Computed values

Within PBEsol, trigonal C1 O2 [No. 154] is found to have a computed bandgap of 6.14 eV.

Within HSEsol, a sheet of ZrTiSe4 (+2% biaxial strain in its plane) is found to have a computed bandgap of 0.49 eV.

Within SCAN, hexagonal Mn6 Sn6 Y1 [No. 191] (ε = +2.4% along [0001], all other strain components zero) is found to have a computed bandgap of 0.00 eV.

trigonal Al1 As2 Ga1 [No. 156] (P3m1 atomic arrangement with 17% mixed pairs) was studied in PBE0, where its computed bandgap equals 2.39 eV.

orthorhombic As1 Ca1 I1 Mg1 [No. 25] (+3% (001) biaxial strain, out-of-plane dimension fixed) was studied in HSE06@PBE, where its computed bandgap equals 1.70 eV.

orthorhombic InS ([100]–[001] shear strain: +4.5%) was studied in GW (G₀W₀@PBE), where its computed bandgap equals 1.52 eV. Measurements on unstrained InS (orthorhombic, Pnnm) find a band gap of 1.9 eV.

NaLaZr2O6 [I-42m] was studied in r²SCAN, where its computed bandgap equals 4.23 eV.

Within PBE+D3, 39R-SiC [No. 160] is found to have a computed bandgap of 2.09 eV. As measured, SiC (4H, P63mc) has a band gap of 3.2 eV (300 K).

Within HSE06, Ga4AlAsPSb3 [P1] (P1 order with 60% unlike pairs) is found to have a computed bandgap of 0.96 eV.

HfZr3S8 [P1] was studied in PBE0@PBE, where its computed bandgap equals 2.42 eV.

Within PBE, TaSbO5 [I4mm] (at 5 GPa) is found to have a computed bandgap of 1.58 eV.

h-ScN [P63/mmc] (-3% uniaxial strain along [0001], other dimensions held) was studied in AM05, where its computed bandgap equals 0.23 eV. When unstrained ScN (rock salt, Fm-3m) is measured, the band gap is 1.2 eV (ARPES).

trigonal Cd1 Mg1 O4 Zn2 [No. 156] (pressurized to 16 GPa) was studied in LDA, where its computed bandgap equals 0.61 eV.

Within PBE0@PBE, a sheet of TlI is found to have a computed bandgap of 4.18 eV.

trigonal Al2 S1 Se1 [No. 156] ((0001) in-plane biaxial strain of -0.8%) was studied in HSE06, where its computed bandgap equals 2.06 eV.

rhombohedral Al2 Mg1 O4 [No. 160] was studied in HSE06@PBE, where its computed bandgap equals 6.43 eV.

β-Si3N4 was studied in LDA (VWN), where its computed bandgap equals 4.08 eV. In the lab, Si3N4 (amorphous) shows a band gap of 5.0 eV (stoichiometric).

Within LDA, orthorhombic Mn1 Nb2 Si6 [No. 21] ((001) in-plane biaxial strain of +1%) is found to have a computed bandgap of 0.00 eV.

monoclinic Pt4 S3 Se4 Te1 [No. 6] was studied in rev-vdW-DF2 (remark: doubtful: the gap is so narrow that the bands may be crossed or inverted), where its computed bandgap equals 0.08 eV.

Within PBEsol, rhombohedral Ga1 N2 Y1 [No. 166] (cell parameters taken from YInN2) is found to have a computed bandgap of 0.97 eV.

Within PBE, rhombohedral Cd1 S4 Te1 Zn4 [No. 160] ((0001) in-plane biaxial strain of +2%) is found to have a computed bandgap of 0.20 eV.

Within PBEsol, orthorhombic La1 N1 O2 Ti1 [No. 51] is found to have a computed bandgap of 0.78 eV.

Within PBE+D3(BJ), trigonal Mo1 Nb1 S2 Se2 [No. 156] (cell parameters taken from MoReS2Se2) is found to have a computed bandgap of 0.00 eV.

rhombohedral Cd1 K4 P2 [No. 166] was studied in HSE06@PBE, where its computed bandgap equals 1.52 eV.

Within B3LYP, cubic Li3Sb ((111) in-plane biaxial strain of +1.2%) is found to have a computed bandgap of 1.63 eV. In experiments on unstrained Li3Sb (β, Fm-3m), the band gap is 1.25 eV.

Within r²SCAN+rVV10, hexagonal Pb1 Pt1 Th1 [No. 189] is found to have a computed bandgap of 0.00 eV.

GeSi2O6 [C2] (+4.5% shear strain between [010] and [100]) was studied in r²SCAN, where its computed bandgap equals 5.38 eV.

VPBr [P-6m2] was studied in PBE, where its computed bandgap equals 0.00 eV.

Within PBE, orthorhombic Ca1 Cu1 O1 Se1 [No. 47] (cell parameters taken from CaCuOS) is found to have a computed bandgap of 0.00 eV.

cubic Al1 Cl6 Cs2 Na1 [No. 225] ((001) in-plane biaxial strain of -2%) was studied in GLLB-SC, where its computed bandgap equals 7.79 eV.

tetragonal Co1 Ga2 Ru1 [No. 123] was studied in LDA, where its computed bandgap equals 0.00 eV.

Within HSE06, rhombohedral Li2 Mo1 O6 Sn1 [No. 148] (-4.5% (0001) biaxial strain, out-of-plane dimension fixed) is found to have a computed bandgap of 3.98 eV.